Computed values

We ran GGA-PBEsol on WMoGeSi3 (Amm2) and found that its density of states within about 0.2 eV of the Fermi energy is 0.104 states/eV per atom, its GH is 184.0 GPa, its Young's modulus (Voigt–Reuss–Hill average) is 429.7 GPa, its ħω_p (directional average) is 2.530 eV, its ρ0λ averaged over transport directions is 50.20 10⁻¹⁶ Ω m² and its polycrystalline Poisson's ratio ν (Hill average) is 0.168.
When Mg2HfTiO6 (R3) is calculated with r2SCAN meta-GGA (remark: doubtful), the average electron effective mass is 3.08 m₀.
We ran GGA-PBEsol on AlNO₂Zn₂ (Cmc2₁) and found that its E_form is -1.53 eV atom⁻¹.
When unstrained InTe (Fm-3m) is measured, the volume is 29.22 Å³/atom (diffraction). We ran HSE06 hybrid DFT on rock-salt InTe (under biaxial strain of +2.4% in the (111) plane) (remark: doubtful: the k-mesh, or the interpolation on it, may be too coarse) and found that its atomic volume is 30.4 Å^3/atom.
We ran HSE06 hybrid DFT on CrHf₂V₃ (R-3m) and found that its lowest Γ-point phonon frequency excluding acoustic modes (imaginary reported as negative) is 143.7 1/cm.
Measurements on unstrained O2S3Sb2Sr2 (P21/c) find a band gap of 2.44 eV (powder, diffuse reflectance). We ran DD-RSH-CAM on O₂S₃Sb₂Sr₂ (C2/m) (under biaxial strain of -1.2% in the (001) plane) and found that its calculated bandgap energy is 1.80 eV.
When PtS₂Se₂Ti (P-3m1) (keeping the HfPtS₂Se₂ lattice) is calculated with r2SCAN+D3(BJ), the mean nearest-neighbor separation is 2.494 Å and the mean distance between the titanium site and the 6 closest atoms is 2.484 Å.
We ran GGA-PBEsol on CuInO₃SSr₂ (P4/nmm) and found that its atomic volume is 15.9 Å^3/atom.
We ran r2SCAN+SOC on Cu₂PtZn₃ (P4/mmm) and found that its density of states within about 0.2 eV of the Fermi energy is 0.258 states/eV per atom.
Measurements on unstrained AlCs2F6Na (R-3m) find a volume of 16.42 Å³/atom (diffraction). When cubic AlCs₂F₆Na (under biaxial strain of -1% in the (001) plane) is calculated with GGA-PBEsol, the atomic volume is 15.6 Å^3/atom.
When LuScV2O8 (I-4m2) is calculated with GGA-PBEsol, the calculated Eg (direct) is 2.745 eV.
We ran GGA-PBEsol on HfTiSn (I4mm) and found that its atomic volume is 19.5 Å^3/atom.
When tetragonal double perovskite CdO₆Sr₂W (pressure: 6 GPa) is calculated with r2SCAN meta-GGA, the static dielectric constant κ is 23.1.
When Ca₂Ga₃Zn (Cm) is calculated with GGA-PBEsol, the density of states within about 0.2 eV of the Fermi energy is 0.337 states/eV per atom, the ħω_p (directional average) is 3.832 eV and the ρ0λ averaged over transport directions is 20.34 10⁻¹⁶ Ω m².
When AgBrCl (P2₁/m) is calculated with rVV10, the lowest Γ-point phonon frequency excluding acoustic modes (imaginary reported as negative) is 29.85 1/cm.
We ran r2SCAN meta-GGA on Ir5RhSi4 (C2/m) (+2.4% biaxial strain in the (001) plane) (remark: without LO-TO splitting) and found that its highest Γ-point phonon frequency is 450 1/cm.